Computed values

| crystal | space group | system | method | calculated energy gap [eV] | measured |
|---|---|---|---|---|---|
| TiTaMn | #107 | (100) surface, thickness t = 10.6 Å | BEEF-vdW | 0.0 | - |
| CoSi | Pnma | - | PBEsol | 0.0 | - |
| Cd3S2Se | #186 | - | LDA | 0.5 | - |
| KTaN2 | #122 | (110) surface, thickness t = 4.1 Å | HSE06 | 1.8 | bulk KTaN2 (Pbca): band gap = 2.5 eV (powder, diffuse reflectance) |
| ScNi2Sb | #225 | (110) surface, thickness t = 8.7 Å | r2SCAN | 0.0 | - |
| Sc2ZrZn | - | thin film exposing the (110) face, ~9 Å thick, indexed on the ordered crystal's axes, outermost Sc replaced by Al | HSE06 | 0.0 | - |
| La3Ga3Ge | Imm2 | (010) surface, 11.1 Å film | HSE06 | 0.0 | - |
| B2PSb | #160 | (11-20) surface, thickness t = 5.2 Å | HSE06 | 0.0 | - |
| Pb4SSe2Te | R3m | - | PBEsol | 0.3 | - |
| Sc4PtNi3 | #166 | (11-20) surface, thickness t = 4.5 Å | PBEsol | 0.0 | - |
| Rb2InBr5 | #123 | - | HSE06 | 2.9 | - |
| Cu2ZnSnSe4 | #42 | - | HSE12 | 1.0 | Cu2ZnSnSe4 (tetragonal (kesterite or stannite), I-4): band gap = 0.95 eV (300 K, spectroscopic ellipsometry) |
| Rb2SnBr2Cl4 | I4/mmm | - | LDA | 1.5 | - |
| NbFeGe | #62 | - | r2SCAN+rVV10 | 0.0 | - |
| Ca2Ge3O8 | #12 | (110) surface, thickness t = 15.4 Å | HSE06 | 4.9 | - |
| BaO | #194 | (10-10) surface, thickness t = 11.7 Å | HSEsol | 2.7 | bulk BaO (rocksalt, Fm-3m): band gap = 4.0 eV |
| CsKO | #12 | - | HSE06 | 1.7 | - |
| Sb2SSe2 | #160 | - | rVV10 | 0.3 | Sb2SSe2 (alloy, Pnma): band gap = 1.25 eV (nanostructure, optical absorption) |
| In10Sn4Bi | #87 | - | HSE06 | 0.0 | - |
| Pt2B | Fddd | - | HSE06 | 0.0 | - |
| BaSrZn2O4 | #38 | - | HSE06 | 3.8 | - |
| CaMgGa2 | #225 | - | MS2 | 0.0 | - |
| HfZrCoAs | P21/m | - | PBEsol+DMFT | 0.0 | - |
| Ga2Si2O7 | #12 | (110) surface, thickness t = 4.8 Å | HISS | 6.0 | - |
| IrSb2 | #14 | - | HSE06 | 0.8 | band gap = 0.98 eV (polycrystal, from high-temperature transport measurements) |
| In2VO5 | #63 | - | LDA | 0.0 | - |
| Ca2PtP | - | (010) film, about 9 Å thick (on the ordered crystal's own axes), with Ba for the outermost Ca | PBEsol | 0.0 | - |
| YZr5N6 | C2/m | (010) surface, 9.7 Å film | HSE06 | 0.0 | - |
| Zr3VIn2C2 | P3m1 | (11-20) surface, 8.1 Å film | HSE06 | 0.0 | - |
| AuAsTe | #8 | (010) surface, thickness t = 6.0 Å | LDA | 0.0 | - |
| FePd4Co2Pt2 | #12 | - | TASK | 0.0 | - |
| In3As2Sb | #36 | (110) surface, thickness t = 4.3 Å | HISS | 2.5 | - |